Calculated properties

According to DFT-LDA, Te [C2/m, No. 12] has a bulk modulus of 57 GPa. In the lab, Te (P3121) shows a bulk modulus of 23.3 GPa (298 K).
At the revPBE level, rock-salt NTi shows a bulk modulus of 269 GPa. Experiment gives it a bulk modulus of 325 GPa (cubic).
At the PET-MAD-S 1.6+D3(BJ) (machine-learned potential) level, MgScS2I [I-4m2] shows a bulk modulus of 54 GPa.
At the GGA-PBEsol level, CsCl-type AgLa [Pm3̄m, No. 221] shows a bulk modulus of 57 GPa. In the lab, it shows a bulk modulus of 48.9 GPa (270 K, from measured elastic constants).
According to SevenNet-l3i5 (machine-learned potential), Ga4PAs2Sb [R3m] has a bulk modulus of 60 GPa.
At the MACE-MPA-0+D3(BJ) (machine-learned potential) level, AsNb [I4₁md, No. 109] shows a bulk modulus of 237 GPa. When AsNb (I41md) is measured, the bulk modulus is 179.6 GPa (tetragonal, powder, 300 K, high-pressure XRD).
At the GGA-PBEsol level, ordered AlP₀.₆As₀.₄ [Imm2, No. 44] shows a bulk modulus of 81 GPa.
At the r²SCAN+D4 level, GaLuO₃ [R3̄, No. 148] shows a bulk modulus of 195 GPa.
At the rev-vdW-DF2 level, NbN [I41md] shows a bulk modulus of 319 GPa. In experiments on NbN (hexagonal epsilon-NbN, P63/mmc), the bulk modulus is 373.3 GPa (ceramic, 300 K, ultrasonic interferometry).
At the PET-OMat-S (machine-learned potential) level, AlNb2AsS4 [P-3m1] shows a bulk modulus of 88 GPa.
According to GGA-PBE, OZn [R3̄m, No. 166] (in the NiO lattice) has a bulk modulus of 259 GPa. Experiment gives OZn (wurtzite (B4), P63mc) a bulk modulus of 136 GPa (powder, 300 K, high-pressure XRD).
At the PBE+rVV10L level, AlCu [P4/mmm, No. 123] shows a bulk modulus of 112 GPa.